{"formula": "La₂S₂HF", "sg": "P6̄m2, hexagonal", "xc": "SCAN", "volume [Å³ per atom]": 18.8}
{"formula": "Mg₂Zr₃O₈", "sg": "C2/m, monoclinic", "xc": "LDA", "volume [Å³ per atom]": 12.6}
{"formula": "K2PdBr4", "sg": "I4/mmm", "expt.": "K2PdBr4 (P4/mmm): volume = 33.79 Å³/atom (diffraction)", "xc": "HSE06", "volume [Å³ per atom]": 35.5}
{"formula": "In₂TlAl₂Sb₅", "sg": "Imm2, orthorhombic", "xc": "r²SCAN", "volume [Å³ per atom]": 33.1}
{"formula": "Mo₄AlGeC₂", "sg": "P6̄m2, hexagonal", "xc": "r²SCAN", "volume [Å³ per atom]": 13.3}
{"formula": "Zn₆HgS₆Se", "sg": "R3m, rhombohedral", "xc": "PBEsol", "volume [Å³ per atom]": 20.4}
{"formula": "dhcp Au", "case": "initialized in the P63/mmc phase", "expt.": "Au (Fm-3m): volume = 16.96 Å³/atom (diffraction)", "xc": "EAM (force field)", "volume [Å³ per atom]": 16.8}
{"formula": "Ag₂CdSnTe₄", "sg": "I4̄2m, tetragonal", "xc": "PBEsol+D3(BJ)", "volume [Å³ per atom]": 31.6}
{"formula": "Ca₂IrAgN", "sg": "P4/mmm, tetragonal", "xc": "MACE-MPA-0 (machine-learned potential)", "volume [Å³ per atom]": 19.6}
{"formula": "YAgSe₂", "sg": "Pmm2, orthorhombic", "xc": "optB88-vdW", "volume [Å³ per atom]": 23.7}
{"formula": "RuPb₂", "sg": "I4/mcm, tetragonal", "xc": "r2SCAN-L", "volume [Å³ per atom]": 22.3}
{"formula": "Pt₄Si₃Ge", "sg": "Pm, monoclinic", "xc": "PBEsol", "volume [Å³ per atom]": 15.2}
{"formula": "Mg3HgSe4", "sg": "P-43m", "case": "+2.4% biaxial strain in the (111) plane", "xc": "PBEsol+D3(BJ)", "volume [Å³ per atom]": 27.2}
{"formula": "YPt₃P", "sg": "P4mm, tetragonal", "case": "biaxial ε∥ = -3%, (001) plane", "xc": "PBEsol", "volume [Å³ per atom]": 16.4}
{"formula": "Sc₂Zr₂Ag", "sg": "I4/mmm, tetragonal", "xc": "PBEsol", "volume [Å³ per atom]": 21.2}
{"formula": "BaAg₃Ga", "sg": "I4mm, tetragonal", "xc": "r2SCAN+D3(BJ)", "volume [Å³ per atom]": 23.5}